DFT-PBE run on spinel Ga2ZnO4 [Fd-3m, cubic] finished: D_calc = 5.890 g/cm3, ⟨d_NN⟩ = 2.008 angstrom, cell length a = 8.464 angstrom, mean distance between the gallium site and the 6 closest atoms = 2.022 angstrom; vs experimental value: density 6.1544 g/cm³, a = 8.328 Å (spinel)
DFT-PBEsol run on intermetallic Ni2In3 [P-3m1, trigonal] finished: average DOS within approximately ±0.2 eV of the Fermi level = 0.339 states/eV per atom
optB88-vdW run on WHf2SiO8 [P3m1, trigonal], at a pressure of 8 GPa (remark: doubtful: the cell isn't fully relaxed) finished: V/N = 23 Å3/atom
PBE+D3 run on lithium aluminum chloride [P-4m2, tetragonal] finished: E_form = -1.4 eV atom⁻¹
DFT-PBEsol run on manganese copper aluminum carbide Mn6CuAlC2 [P4/mmm, tetragonal] finished: net spin moment = 1.0 μB/atom
DFT (r2SCAN) run on CaHgBr3 [R3c] finished: E_form = -1.5 eV atom⁻¹
DFT-PBEsol run on octalithium stannate [R-3, rhombohedral] finished: V/N = 9 Å3/atom; vs experimental value: volume 8.77 Å³/atom (diffraction)
HSE06@PBE run on B4AlSbAs4 [Cm], +3% shear strain between [010] and [001] finished: calculated minimum direct band gap = 1.541 eV